a (11-20)-oriented NiCo2Si6 surface (P-3m1) (5.6 Å film) was studied in DFT (PBEsol), where its calculated bandgap energy equals 0.0 eV.

Within AM05, Ti2TaVSi4 (Pmmm) is found to have a calculated bandgap energy of 0.0 eV.

Within HSE06@PBE, a (0001)-oriented ordered Si0.5Sn0.5 surface (P-6m2) (13.9 Å film, hydrogen-capped) is found to have a calculated bandgap energy of 0.8 eV.

Within HSE06 hybrid DFT, a (10-10)-oriented hexagonal lanthanum chloride surface (13.2 Å film) is found to have a calculated bandgap energy of 5.7 eV. In experiments on bulk LaCl3 (P63/m), the band gap is 7.0 eV.

Within HSE03, ordered PbS0.2Se0.4Te0.4 (R3m) is found to have a calculated bandgap energy of 0.6 eV.

a (11-20)-oriented Ba2OS surface (P3m1) (9.2 Å film) was studied in HSE06@PBE, where its calculated bandgap energy equals 3.1 eV.

Within HSE06 hybrid DFT, a (001)-oriented LuGaO3 surface (C2/m) (17.9 Å film) is found to have a calculated bandgap energy of 3.3 eV.

Within DFT (PBE), ordered Hf0.5Ti0.5O2 (I4_1/a) is found to have a calculated bandgap energy of 3.3 eV. Experiment gives Hf0.5Ti0.5O2 (orthorhombic, Pbcn) an optical gap of 3.42 eV (film, annealed, indirect allowed transition, XPS Hf:Ti 0.38:0.62, optical absorption).

Within HSE06@PBE, a two-dimensional crystal of WSSe (R3m) (1 layer) is found to have a calculated bandgap energy of 2.4 eV. In experiments on WSSe (R3m), the optical gap is 1.84 eV (film, 1 layer, photoluminescence band centre).

Within r2SCAN meta-GGA, a (111)-oriented beta-tungsten surface (5.5 Å film) is found to have a calculated bandgap energy of 0.0 eV. When bulk W (β, Pm-3n) is measured, the band gap is 0 eV (a metal, no gap).

Within rev-vdW-DF2, a (001)-oriented fcc silver surface (10.1 Å film) is found to have a calculated bandgap energy of 0.0 eV. Experiment gives bulk Ag (Fm-3m) a band gap of 0 eV (a metal, no gap).

Within DFT (PBE), the (010) surface of GeSiO4 (P21/c) (6.6 Å film) is found to have a calculated bandgap energy of 2.9 eV.